Simulation summary

magnesium hafnate (space group Cmce) / GGA-PBE (remark: doubtful: it includes the strain energy of another functional's geometry) / ΔE$_f$ -3.11 eV per atom
Co$_2$NiSi$_6$ (space group P$\bar{3}$m1), external pressure of 16 GPa / GGA-PBEsol / cell volume per atom 11.7 Å³/atom
TiTaC2 (space group R-3m) / GGA-PBEsol / theoretical VBM–CBM gap 0.00 eV
Ge4STe3 (space group Pm), +2.25% biaxial strain in the (001) plane / GW (G0W0@PBE) / theoretical VBM–CBM gap 0.50 eV
MgY$_2$H$_8$, free-standing 2D crystal / r²SCAN / theoretical VBM–CBM gap 3.20 eV
GaAlNP (space group P3m1) / SevenNet-l3i5 (machine-learned potential) / bulk modulus B 88 GPa
TaNbO$_5$ (space group Cmmm) / GGA-PBEsol (remark: doubtful) / m$_h$* (harmonic average over directions) 1.447 m_e
Fe$_3$CoNi$_8$ (space group P2/m), under uniaxial strain of +0.75% in the [001] direction / GGA-PBE / cell volume per atom 11.1 Å³/atom
ordered Ta$_{0.5}$Nb$_{0.5}$As (space group Imm2), biaxial ε$_∥$ = +0.5%, (001) plane / optB88-vdW / total energy per atom referenced to zero strain 0.797 meV/atom / average of the two in-plane principal stresses (tension taken as positive) 1.463 GPa
CaZn$_5$O$_6$ (space group R3) / SevenNet-0 (machine-learned potential) / lowest ω$_{opt}$(Γ) (< 0 if imaginary) 94.01 cm-1
LiAuS (space group Fddd) / GGA-PBE / lowest ω$_{opt}$(Γ) (< 0 if imaginary) 23.27 cm-1
ordered Mg$_{0.25}$Cd$_{0.25}$Zn$_{0.5}$S (space group P3m1), +1.5% (0001) biaxial strain, out-of-plane dimension fixed / mBJ / theoretical VBM–CBM gap 3.16 eV
CdInAlO$_4$ (space group R3m) / GGA-PBEsol / cell volume per atom 12.3 Å³/atom
ScAl2GaO6 (space group R3) / MACE-MPA-0 (machine-learned potential) (remark: without LO-TO splitting) / ω$_{max}$(Γ) 684 cm-1
TbMnB3 (space group Cmcm) / GGA-PBE / a-axis lattice constant 3.367 Å / lattice constant b 21.40 Å / c lattice constant 3.102 Å
germanium(IV) iodide (space group P$\bar{4}$3m) / LDA (remark: without LO-TO splitting) / ω$_{max}$(Γ) 236 cm-1
NbMo (space group Cmmm), biaxial ε$_∥$ = +3%, (100) plane / GGA-PBE (remark: without LO-TO splitting) / ω$_{max}$(Γ) 215 cm-1
MgPtAgGa (space group F$\bar{4}$3m), external pressure of 8 GPa / optB88-vdW / cell volume per atom 15.8 Å³/atom
Ti$_3$VS$_8$ (space group P2/m), in the Hf$_3$VS$_8$ lattice / LDA / density of electronic states g(E) within roughly 0.4 eV on either side of the Fermi level 0.462 states/eV per atom / spin polarization around the Fermi energy 42.89 % / maximum local spin moment 0.981 Bohr magnetons
TiCuAl$_2$ (space group R3m) / PET-OMat-S (machine-learned potential) (remark: without LO-TO splitting) / ω$_{max}$(Γ) 334 cm-1
MgCoAu (space group Amm2), at 2.5 GPa / GGA-PBEsol / electronic DOS g(E$_F$) 0.779 states/eV per atom / spin polarization around the Fermi energy -55.50 % / maximum local spin moment 1.577 Bohr magnetons
GeSi2N4 (space group Cc), -3% biaxial strain in the (001) plane / HSE06@PBE / theoretical VBM–CBM gap 4.93 eV
Rb2CdHfS4 (space group P-6m2) / GGA-PBE / calculated density 3.804 g/cc / mean nearest-neighbour distance 2.648 Å / a-axis lattice constant 4.508 Å / c lattice constant 14.64 Å / first-shell ⟨d⟩ at the S site 2.553 Å
NbSSe, free-standing 2D crystal / rSCAN / density of electronic states g(E) within roughly 0.2 eV on either side of the Fermi level 0.918 states/eV per atom
ordered Cs$_{0.5}$Li$_{0.5}$NbO$_3$ (space group R32) / SevenNet-0 (machine-learned potential) / ΔE$_f$ -2.26 eV per atom
titanium monotelluride (space group Fm$\bar{3}$m) / GGA-PBE (remark: not the ground state) / theoretical VBM–CBM gap 0.00 eV
NaCrTe$_2$ (space group R$\bar{3}$m) / LDA / net magnetic moment μ 0.75 μB per atom; vs experiment: NaCrTe2 (P-3m1): saturation moment per atom = 0.65 μB (single crystal, in a saturating field, 2 K, SQUID magnetometry)
NbW3Mo2 (space group Amm2), +2.25% uniaxial strain along [010], other dimensions held / r²SCAN / total energy per atom referenced to zero strain 10.83 meV/atom / σ (uniaxial, tension positive) 9.550 GPa
Cd4HgSe2Te3 (space group Imm2), -0.5% biaxial strain in the (100) plane / r²SCAN / total energy per atom referenced to zero strain 0.361 meV/atom / average of the two in-plane principal stresses (tension taken as positive) -0.341 GPa
Ba2AgSb (space group Fm-3m), -1% biaxial strain in the (110) plane / HSE06@PBE / theoretical min. direct gap 0.931 eV
CoPtAl$_2$ (space group Fm$\bar{3}$m) / MACE-MPA-0 (machine-learned potential) (remark: without LO-TO splitting) / ω$_{max}$(Γ) 305 cm-1
H$_2$PbNi$_2$As$_2$O$_{10}$ (space group C2/m), in the H$_2$PbRu$_2$As$_2$O$_{10}$ lattice / r²SCAN / maximum local spin moment 0.991 Bohr magnetons